{"formula": "ordered Cd0.5Zn0.5S", "sg": "Ima2, orthorhombic", "case": "-1.5% biaxial strain parallel to (100)", "xc": "r2SCAN", "maximum first-shell bond length around sulfur [Å]": 2.526, "out-of-plane strain ε_⊥ for the (100) orientation [%]": 1.456}
{"formula": "HfZrVN3", "sg": "P3m1, trigonal", "case": "-1.6% biaxial strain parallel to (0001)", "xc": "PBEsol", "remark": "doubtful", "volume [Å³ per atom]": 10.4}
{"formula": "barium monoferrite (BaFe2S4)", "sg": "I4/m", "case": "+1.6% biaxial strain in the (001) plane", "xc": "AM05", "hole effective mass m_h* harmonically averaged over directions [m_0]": 1.937, "largest on-site spin moment [μ_B]": 2.698}
{"formula": "cadmium hafnate (CdHfO3)", "sg": "C2/m, monoclinic", "xc": "MACE-MPA-0 (machine-learned potential)", "formation energy from the elements [eV per atom]": -2.63}
{"formula": "InBNSb", "sg": "P3m1, trigonal", "xc": "rev-vdW-DF2", "density [g cm⁻³]": 6.462, "mean NN distance [Å]": 2.160, "a [Å]": 3.111, "unit-cell parameter c [Å]": 16.03, "mean Sb-site bond distance (CN = 3) [Å]": 2.269}
{"formula": "InSbSe2Te", "sg": "R3m", "xc": "PBEsol+D3(BJ)", "volume [Å³ per atom]": 25.7}
{"formula": "ordered CdS0.2Se0.4Te0.4", "sg": "Imm2, orthorhombic", "xc": "Stillinger-Weber (force field)", "bulk modulus [GPa]": 49}
{"formula": "FeSi-type osmium monosilicide", "sg": "P2_13, cubic", "xc": "LDA", "volume [Å³ per atom]": 13.3, "experiment": "volume = 13.22 Å³/atom (diffraction)"}
{"formula": "hafnium silicate (HfSiO4)", "sg": "I-4m2, tetragonal", "case": "-1.5% biaxial strain parallel to (001)", "xc": "HSE06@PBE", "calculated smallest direct gap [eV]": 5.766}
{"formula": "GaAl2N3", "sg": "P3m1, trigonal", "case": "P3m1 configuration, 17% heteroatomic pairs", "xc": "GW (G₀W₀@PBEsol)", "calculated smallest direct gap [eV]": 4.367, "experiment": "GaAl2N3 (alloy, P63mc): band gap = 4.87 eV (film, optical transmittance and reflectance)"}
{"formula": "HfZrN", "sg": "Cmmm, orthorhombic", "case": "-2.4% biaxial strain parallel to (100)", "xc": "SevenNet-l3i5 (machine-learned potential)", "elastic strain energy [meV per atom]": 18.25, "average of the two in-plane principal stresses (tension taken as positive) [GPa]": -7.779}
{"formula": "CaZnW2O8", "sg": "P2", "xc": "PET-OMAD-S (machine-learned potential)", "remark": "without LO-TO splitting", "highest-frequency Γ mode without LO–TO splitting [cm-1]": 884}